Calculations on GdB2C (Cmmm, No. 65) with DFT-r2SCAN yield a compression modulus of 170 GPa.
Calculations on trisodium orthovanadate (I-42m, No. 121) with DFT-r2SCAN yield a magnetization M of 0.0 μB/atom.
With DFT-r2SCAN, we obtain for Ba7PdZn (C2/m, No. 12) a maximum atomic magnetic moment μ_max of 0.19 μ_B, a net magnetization of 0.04 T, a Fermi-level spin polarization magnitude of 4 % and an energy of the lowest non-ferromagnetic order relative to the ferromagnetic state of 69 meV per magnetic atom.
With r2SCAN+U, we obtain for MgFe5O8 (F-43m) an E_form of -1.9 eV atom⁻¹.
Calculations on Ba2SrPb2O7 (Cc, No. 9) with DD-r2SCANH with spin-orbit coupling yield a calculated Eg of 2.0 eV.
Calculations on NaCl2 (C2/m, No. 12) with DFT-r2SCAN yield an E_form of -1.4 eV atom⁻¹.
Calculations on Ti6OsSi (Pm-3, No. 200) with DFT-r2SCAN yield a maximum atomic magnetic moment μ_max of 0.47 μ_B, a net magnetization of 0.37 T, a Fermi-level spin polarization magnitude of 10 % and an energy of the lowest non-ferromagnetic order relative to the ferromagnetic state of 11 meV per magnetic atom.
With DFT-r2SCAN, we obtain for BaGd2O4 (Cmcm, No. 63) a crystallographic density Dx of 7.45 g cm⁻³, a decomposition energy ΔEd (compound minus competing phases) of 41 meV per atom and a cohesive energy of 6.50 eV atom⁻¹.
With DFT-HSE06, we obtain for PbSnSeS (Pmc21) a calculated Eg of 0.8 eV.
Calculations on Hf3Ni2Si3 (Cmcm, No. 63) with DFT-r2SCAN yield a crystallographic density Dx of 10.16 g cm⁻³, a decomposition energy ΔEd (compound minus competing phases) of -1 meV per atom, a cohesive energy of 6.20 eV atom⁻¹ and a DOS at the Fermi level of 0.40 per eV per atom. Experiment gives it a density of 9.97 g/cm³ (orthorhombic, X-ray density, X-ray diffraction).
Calculations on PtIn (P2_13, No. 198) with DFT-PBE yield a magnetization M of 0.0 μB/atom.
Calculations on NdMg (Pm-3m, No. 221) with DFT-r2SCAN yield a V/N of 30 Å³/atom. Experimentally, NdMg (Pm-3m) has a volume of 29.23 Å³/atom (diffraction).